DFT results

When trigonal PbZn5S6 (P3m1, #156) is calculated with HSE06+D3(BJ), the computed E_gap is 1.33 eV.
When tetragonal Ni6GeSi (P4/mmm, #123) (-1% biaxial strain in the (001) plane) is calculated with DFT (LDA) (remark: doubtful: the average over energy may be far from the value at the Fermi level itself, and can even change the other way), the density of states within about 0.2 eV of the Fermi energy is 0.457 states/eV per atom.
We ran PET-OMat-S (machine-learned potential) on Cd3Zn3P4 (P-43m) (remark: without LO-TO splitting) and found that its highest Γ-point phonon frequency is 344 cm-1.
We ran DFT-r2SCAN on tetragonal Pb2ZrNbO6 (P4/mmm, #123) (remark: doubtful: it includes the strain energy of another functional's geometry) and found that its E_form is -2.45 eV/atom.
When Ta2CN (P-6m2) (-1.2% uniaxial strain along [0001]) is calculated with SCAN, the volume per atom is 10.9 Å³/atom.
When tetragonal Cd2ZnS3 (I-4m2, #119) (+1.5% biaxial strain in the (001) plane) is calculated with HSE06@PBE, the computed lowest direct band-gap energy E_dir is 2.196 eV.
When monoclinic BaGa2As2 (P21/c, #14) (at 4.5 GPa) is calculated with DFT-PBE, the computed lowest direct band-gap energy E_dir is 1.289 eV.
We ran DFT (LDA) on tetragonal Zr3GeO8 (I-42m, #121) (+0.8% biaxial strain in the (001) plane) and found that its volume per atom is 10.7 Å³/atom. As measured, unstrained Zr3GeO8 (I-42m) has a volume of 10.91 Å³/atom (diffraction).
When cubic diamond (carbon) (at 1.5 GPa) is calculated with DFT-PBE, the shear modulus (VRH average) is 526.3 GPa, the Young's modulus (Voigt–Reuss–Hill average) is 1127 GPa, the C11 is 1063 GPa, the C12 is 125.1 GPa and the C44 is 568.5 GPa. Experiment gives C (diamond, Fd-3m) at ambient pressure a shear modulus of 532.6 GPa (single crystal, GHz-ultrasonic interferometry), a Young's modulus of 1140 GPa (indenter), a C11 of 1076 GPa (300 K), a C12 of 125 GPa (300 K) and a C44 of 575.2 GPa (single crystal, GHz-ultrasonic interferometry).
When rhombohedral ScBi2AlO6 (R3, #146) is calculated with DFT-PBE, the a is 5.606 angstrom, the lattice constant c is 14.08 angstrom, the ρ is 7.613 g cm⁻³, the mean nearest-neighbor separation is 2.034 angstrom, the shortest O–neighbor distance in the first coordination shell is 1.917 angstrom and the longest center-to-vertex distance in the O coordination polyhedron is 2.043 angstrom.
We ran HSE06@PBE on monoclinic SnGeSi8C10 (Pm, #6) (+1.8% shear strain between [001] and [010]) and found that its computed E_gap is 1.92 eV.
We ran DFT-PBEsol on orthorhombic InGaPSb (Pmm2, #25) and found that its a is 4.185 angstrom, its b-axis length is 4.251 angstrom, its lattice constant c is 6.035 angstrom, its ρ is 5.217 g cm⁻³ and its mean nearest-neighbor separation is 2.518 angstrom.